Simulation summary

Task: estimate the r²SCAN result for a (001) surface slab of SnZr₃ (thickness ~10 Å, Ge replacing the outermost Sn atoms).
Answer: work function 3.87 eV

Task: estimate the HSE06+D3(BJ) result for the neutral S vacancy (VS) (site 3 of 3) in ordered HfS₀.₇₅Se₀.₇₅Te₀.₅ (P1) (vs. pure elements, 24 atoms/cell) (remark: doubtful: it includes the strain energy of another functional's geometry).
Answer: formation enthalpy 5.10 eV

Task: estimate the r²SCAN result for Co₂LaP₂ (100) (P4/nmm) (film thickness 6.0 Å) (remark: doubtful).
Answer: mean nearest-neighbour (NN) spacing 2.387 Å, film thickness (nucleus to nucleus) 4.490 Å and minimum nearest-neighbour distance 2.176 Å

Q: What does AM05 give for In₂Mg₂Sr₂Ba (112̄0) (R3̄m) (film thickness 7.8 Å)?
A: The calculated bandgap energy is 0.00 eV.

Q: What does r2SCAN+D3(BJ) give for the neutral Se vacancy (VSe) (site 2 of 4) in ordered Hf₀.₇₅Zr₀.₂₅S₀.₅Se₁.₅ (Cm) (36-atom supercell)?
A: The calculated largest spacing between adjacent energy levels near the Fermi level is 1.122 eV and the calculated electronic gap between occupied and empty levels is 0.000 eV.

Task: estimate the LDA result for Ag₄AuPd (010) (C2/m) (film thickness 6.1 Å).
Answer: work function 4.82 eV

Q: What does PBEsol give for P on the S site (PS) in TlLiSSe (C2) (1 of 10 replaced) (remark: doubtful)?
A: The calculated largest spacing between adjacent energy levels near the Fermi level is 0.457 eV.

Task: estimate the WC result for Pb substituting for Na in NaBGeO4 (I-4) (1 in 8) (remark: doubtful: it includes the strain energy of another functional's geometry).
Answer: energy of substitution 4.65 eV

Task: estimate the r2SCAN+D3(BJ)-ATM result for the (110) surface of IrRh4 (I4/m) (8.5 Å film).
Answer: calculated bandgap energy 0.00 eV

Task: estimate the HSEsol result for a (001) surface slab of NaSbS₂ (thickness ~11 Å, Ag replacing the outermost Na atoms).
Answer: CBM depth below vacuum 4.71 eV

Q: What does HSEsol give for AlAuSc (P6̄2c)?
A: The density of states N(E) averaged over approximately E_F ± 0.4 eV is 0.335 states/eV per atom.

Q: What does PBEsol give for Hg₃Pb₃SeTe₄S (Cm)?
A: The ΔH_f is -0.17 eV per atom.

Q: What does r²SCAN give for orthorhombic TiLaO₃ (Pnma)?
A: The lattice parameter a is 5.598 Å, the lattice constant b is 7.887 Å and the unit-cell parameter c is 5.564 Å.
In the lab, it shows a = 5.644, b = 5.588, c = 7.901 Å (orthorhombic perovskite, GdFeO3-type, 8 K, Pbnm setting, high-resolution neutron powder diffraction, on the paper's own axes).

Q: What does HSE06 give for an isolated sheet of ZrSn₂F₈ (C2/m) (2 monolayers)?
A: The ionisation energy is 7.16 eV.

Q: What does r²SCAN give for Pt on the Ga site (PtGa) in GaTa₂C MAX phase (1 of 8 replaced)?
A: The density of states N(E) averaged over approximately E_F ± 0.4 eV is 0.344 states/eV per atom.

Task: estimate the r²SCAN result for the (10-11) surface of HfTi6Sn4 (R-3m) (4.8 Å film).
Answer: mean nearest-neighbour (NN) spacing 2.636 Å, film thickness (nucleus to nucleus) 2.839 Å and minimum nearest-neighbour distance 2.303 Å

Q: What does PBEsol give for Pd on the Ir site (PdIr) in L12 Ir₃Ti (Pm3̄m) (1 of 24 replaced)?
A: The energy of substitution is 0.27 eV.

Q: What does r2SCAN+D3(BJ) give for the (11-20) surface of Au3Ag2In4 (P3m1) (6.7 Å film) (remark: doubtful)?
A: The density of states N(E) averaged over approximately E_F ± 0.2 eV is 0.439 states/eV per atom.

Task: estimate the r²SCAN result for NiPt₄ (I4/m).
Answer: volume per atom 14.6 Å³/atom

Q: What does r2SCAN+rVV10 give for In on the Zn site (InZn) in Zn₂Pt₇Sr₃ (C2/m) (1 of 6 replaced)?
A: The energy of substitution is 0.35 eV.

Q: What does r2SCAN+rVV10 give for Sn₂ZnNi₄Y (R3̄m)?
A: The volume per atom is 15.6 Å³/atom.

Q: What does PET-MAD-S 1.6 (machine-learned potential) give for ordered Mg₀.₅Cd₀.₅S (Cm)?
A: The bulk modulus B_0 is 59 GPa.

Q: What does r2SCAN+D3(BJ)-ATM+SOC give for a neutral N vacancy (site 4 of 4) in HfZr6N7 (C2/m) (28-atom cell)?
A: The density of states N(E) averaged over approximately E_F ± 0.4 eV is 0.324 states/eV per atom.

Q: What does PBEsol give for Mg on the Mo site (MgMo) in MoZnO₄ (P2/c) (1 of 4 replaced)?
A: The energy of substitution is 7.40 eV.